Computed values

compound	symmetry	system	theory	theoretical band gap [eV]	lab value
CaK6N8O24	R3m	-	r2SCANh	4.55	-
Cd4MnTe5	I-4	-	HSE	1.93	Cd0.8Mn0.2Te (alloy, F-43m): band gap 1.9 eV (0 K, band-edge photoluminescence)
Pd2AgGa	I4/mmm	-	r²SCAN	0.00	-
CsAu5Se3	P-3m1	-	GGA-PBE	1.36	-
AuBr3Lu2O2	P-1	-	HSE	3.92	-
Co2Si3Ta3	Cmcm	-	GGA-PBE	0.00	-
AsF3Li6	P-3	-	HSE	1.62	-
AcAlF6	R-3m	-	r2SCAN+rVV10	8.54	-
F6PRb	R-3	-	r2SCAN+rVV10	8.70	-
Br4CaCs2	P4/mmm	-	DD-r2SCANH with spin-orbit coupling	6.99	-
RbGaRu2O6	P21/m	no spin	r2SCAN+rVV10	0.00	-
Be3HCl5	Cc	-	DD-r2SCANH	10.22	-
AsIrTe	P2_13	-	r²SCAN	1.09	-
F4KNi	R-3	-	r2SCAN+U	1.44	-
Cs2BaGe4	R3m	-	HSE	1.80	-
AlSiZr2	Amm2	-	GGA-PBE	0.00	-